Computed values

| Compound | Symmetry | System | Functional | Remark | Result | observed |
|---|---|---|---|---|---|---|
| InGa3Al4As8 | R3m, No. 160 | - | DFT (LDA) | - | orientationally averaged effective hole mass (harmonic average) 0.190 m_e | - |
| Hf2GePtS8 | C2/m, No. 12 | in the Hf2SnPtS8 lattice | DFT-HSE06 | - | calculated smallest direct gap 1.208 eV | - |
| Cs2CaCl4 | I4/mmm, No. 139 | - | DFT (LDA) | doubtful: it includes the strain energy of another functional's geometry | formation energy from the elements -2.38 eV per atom | - |
| A15 Nb3Au | - | biaxially strained by +1% in the (110) plane | r2SCAN+SOC | - | average DOS within approximately ±0.2 eV of the Fermi level 1.397 states/eV per atom; strain energy per atom 2.894 meV atom⁻¹; average in-plane stress (tensile positive) 2.637 GPa | - |
| SrAlPdGe2 | I-4m2, No. 119 | - | r2SCAN+SOC | - | V/N 19.9 Å³/atom | - |
| KNaLiVSe4 | I-4, No. 82 | - | DFT (LDA) | - | calculated smallest direct gap 0.789 eV | - |
| IrPtGe | P-62m, No. 189 | - | SevenNet-l3i5 (machine-learned potential) | without LO-TO splitting | highest optical phonon frequency at Γ 251 cm⁻¹ | - |
| NiSn4 | I4/mmm, No. 139 | +2.4% equibiaxial strain in (001), other strain components zero | DFT-HSE06 | - | lowest optical phonon frequency at Γ (imaginary shown as negative) 11.01 cm⁻¹ | - |
| HfTi2S5Se | P3m1, No. 156 | - | r2SCAN+D3(BJ) | - | density 4.582 g/cc; ⟨dNN⟩ 2.473 angstrom; cell length a 3.507 angstrom; c lattice constant 17.47 angstrom; average distance from the Ti site to its 6 nearest neighbors 2.466 angstrom | - |
| Ti2WAl3 | P2/m | - | r2SCAN+D3(BJ) | - | V/N 15.4 Å³/atom | - |
| Heusler MnCo2Si | - | biaxially strained by +1% in the (001) plane | DFT (LDA) | - | average DOS within approximately ±0.2 eV of the Fermi level 0.357 states/eV per atom; average Fermi velocity 4.485 10⁵ m/s; spin polarization ratio near the Fermi energy 73.66 %; largest atomic spin magnetic moment 2.825 Bohr magnetons | unstrained MnCo2Si (L21, Fm-3m): ordered moment = 3.6 μB (for Mn) |
| CdZn4O5 | R3m, No. 160 | biaxially strained by +3% in the (0001) plane | DFT-HSE06 | - | calculated smallest direct gap 1.781 eV; strain energy per atom 14.90 meV atom⁻¹; average in-plane stress (tensile positive) 6.072 GPa | - |
| CoIn2Cu | P4/mmm, No. 123 | - | DFT-r2SCAN | not the ground state | average DOS within approximately ±0.2 eV of the Fermi level 0.349 states/eV per atom; average Fermi velocity 6.360 10⁵ m/s; spin polarization ratio near the Fermi energy -28.73 %; largest atomic spin magnetic moment 1.151 Bohr magnetons | - |
| MgTe | F-43m | +2% uniaxial strain along [110], other dimensions held | AM05 | - | calculated smallest direct gap 2.317 eV | unstrained MgTe (F-43m): band gap = 3.5 eV (quoted in the Experimental column of Table 1) |
| SrLa2ZrO6 | R-3 | - | DFT-r2SCAN | doubtful | average electron effective mass 0.60 m_e | - |
| Nb3Rh | Pm-3n, No. 223 | biaxially strained by +1.5% in the (001) plane | r2SCAN+SOC | - | V/N 17.4 Å³/atom | unstrained Nb3Rh (Pm-3n): volume = 16.73 Å³/atom (diffraction) |
| CsRbSr2P2 | P4mm | - | PBEsol+D3 | - | average electron effective mass 0.26 m_e | - |
| Rb2NaInICl3 | Pm, No. 6 | - | DFT-HSE06 | doubtful: the cell and its end members may not have kept one structure | energy of mixing ΔE_mix (reference states: Rb2NaInI4 and Rb2NaInCl4, both in space group P2/m) 4.755 meV atom⁻¹ | - |
| SnS2 | P4_2/nmc, No. 137 | - | PET-OMat-S+D3(BJ) (machine-learned potential) | - | V/N 25.2 Å³/atom | - |
| WV2S6 | R-3, No. 148 | - | rVV10 | - | formation energy from the elements -0.87 eV per atom | - |
| CdSn3O4 | Amm2 | -1% biaxial strain in the (001) plane | r2SCAN+D3(BJ) | without LO-TO splitting | highest optical phonon frequency at Γ 558 cm⁻¹ | - |
| stannite-type Cu2CoSnSe4 | - | - | DFT-PBEsol | - | magnetization M 0.00 μB/atom | - |
| HfFeIrAl | F-43m | - | DFT-PBEsol | without LO-TO splitting | highest optical phonon frequency at Γ 296 cm⁻¹ | - |
| SrScAg5 | I-4m2, No. 119 | - | DFT-PBEsol | without LO-TO splitting | highest optical phonon frequency at Γ 234 cm⁻¹ | - |